DFT results

## Sb2Te [P-3m1, no. 164]
r²SCAN+rVV10, for the best-conducting or the mean polarisation results
remark: above a zero of ε1 at 0.86 eV that is too damped to count
lowest plasmon energy for the most conductive or the average polarisation: 16.46 eV

## ilmenite-type lithium tantalate [R-3, no. 148]
r2SCAN meta-GGA results
average volume per atom: 11 Å3/atom
lab value: LiTaO3 (R3c): volume = 10.56 Å³/atom (diffraction)

## Cs2STe2 [Cc, no. 9], (001)-oriented surface
r²SCAN+rVV10 results
remark: may be polar
E_surf: 0.4 J/m^2

## Zn5Ga [P-62m]
DFT (PBEsol) results
total magnetic moment per atom: 0.0 Bohr magnetons per atom

## BeMgSi [F-43m, no. 216], (110)-oriented surface
r2SCAN meta-GGA results
WF: 4.0 eV

## B6Re2Ru [Cmcm, no. 63]
r2SCAN meta-GGA results
total magnetic moment per atom: 0.0 Bohr magnetons per atom

## Lu2MoO6 [P2/c, no. 13], temperature: 300
HSE06 hybrid DFT results
lattice thermal cond. κ_latt ∥ c (T = 300 K, HSE06, Boltzmann eq.): 3.49 W/m·K

## Ga6LiNaP8Sn2 [P3m1, no. 156]
r²SCAN+rVV10 results
calculated density: 4.02 g cm⁻³
formation energy ΔE_cp relative to the most competing phases: 33 meV per atom
atomisation energy per atom: 3.58 eV/atom

## CsGaP2 [P21, no. 4], temperature: 900, bands: hse06, carriers: electrons, doping: 19
AMSET without the carriers' screening of phonons (r²SCAN's bands fitted to HSE06's, with spin-orbit coupling) results
AMSET-predicted Seebeck coefficient α at 900 K for 10¹⁹ cm⁻³ electron doping: -501 uV/K
n-type PF_max at 900 K calculated with AMSET: 15.0 μW/(cm K²)
maximum n-type power factor along the best axis at 900 K (AMSET): 18.5 μW/(cm K²)
ratio of the maximum n-type power factor along the best axis to the worst-axis power factor at the same carrier concentration (AMSET, 900 K): 1.7
zT_max (n-type, 900 K, assumed κ_lat): 0.87

## CuKSc2Te4 [Cmcm, no. 63]
HSE06 hybrid DFT results
computed smallest direct gap: 1.25 eV
calculated density: 5.09 g cm⁻³
formation energy ΔE_cp relative to the most competing phases: 44 meV per atom

## MoS2Se2W [P-3m1, no. 164], (0001)-oriented surface
r²SCAN+rVV10 results
IP: 5.4 eV

## anatase titanium dioxide [I41/amd, no. 141], (213)-oriented surface
r2SCAN meta-GGA results
E_surf: 0.9 J/m^2
lab value: TiO2 (anatase, I41/amd): mean surface energy = 0.74 J/m² (anhydrous surface)

## InO8P2Sc [I-4m2, no. 119]
HSE06 hybrid DFT results
computed smallest direct gap: 5.96 eV
calculated density: 4.50 g cm⁻³
formation energy ΔE_cp relative to the most competing phases: 28 meV per atom

## TaTc2V [Fm-3m, no. 225], (221)-oriented surface
r2SCAN meta-GGA results
WF: 4.2 eV

## Be5HgI12 [I222, no. 23]
r2SCAN meta-GGA results
G-modulus: 3 GPa
Young's modulus (Y): 7 GPa

## GeNbZr [I4/mmm, no. 139]
isotropic Eliashberg theory in r²SCAN results
T_c (iso. Eliashberg, r2SCAN): 0.1 K

## AsLiO5Pt [C2/c, no. 15]
r2SCAN meta-GGA results
heat of formation: -1.3 eV/atom

## ZnMnIn4O8 [F-43m]
r²SCAN+U results
G-modulus: 59 GPa
Young's modulus (Y): 157 GPa

## AlAs4CuSi2 [I-4, no. 82], temperature: 300
HSE06 hybrid DFT results
lattice thermal cond. κ_latt ∥ c (T = 300 K, HSE06, Boltzmann eq.): 26.78 W/m·K

## BeSiTi [P-6m2, no. 187]
r2SCAN meta-GGA results
G-modulus: 110 GPa
Young's modulus (Y): 262 GPa

## Al2Ga2Ge3Os4 [P-4c2, no. 116]
r2SCAN meta-GGA results
bulk modulus: 201 GPa

## KSc2Te3 [P-3m1, no. 164]
r²SCAN+rVV10 results
total magnetic moment per atom: 0.0 Bohr magnetons per atom

## ordered Mg0.5Cd0.5Sb2 [F222, no. 22]
HSE06 hybrid DFT results
computed smallest direct gap: 1.17 eV

## 2H-BaNiO3 [P63/mmc], (10-10) surface, no spin
r²SCAN+U results
E_surf: 0.7 J/m^2

## BiHf2IrPt2SbScSn [Imm2, no. 44]
r2SCAN meta-GGA results
bulk modulus: 139 GPa

## GdTiNbO6 (gadolinium titanium niobate) [Pna21, no. 33]
r2SCAN meta-GGA results
remark: the magnetic order is undecided
total magnetic moment per atom: 0.0 Bohr magnetons per atom

## CdRaS4Si [Ama2, no. 40]
r²SCAN+rVV10 results
remark: without LO-TO splitting
highest phonon wavenumber at q = 0 (without LO–TO splitting): 539 1/cm

## Hf2Ni2Sn [P42/mnm, no. 136], (110)-oriented surface, NM calculation
r2SCAN meta-GGA results
E_surf: 1.9 J/m^2

## Ir2S3 (iridium(III) sulfide) [Pbcn, no. 60], (100)-oriented surface
r2SCAN meta-GGA results
IP: 5.2 eV

## AlAs2RbZn [I-4m2, no. 119]
r2SCAN meta-GGA results
computed smallest direct gap: 1.06 eV

## F6FeGa [R-3, no. 148]
r²SCAN+U results
G-modulus: 44 GPa
Young's modulus (Y): 92 GPa

## Al3GeLiSb2 [Imm2, no. 44]
r2SCAN meta-GGA results
average volume per atom: 24 Å3/atom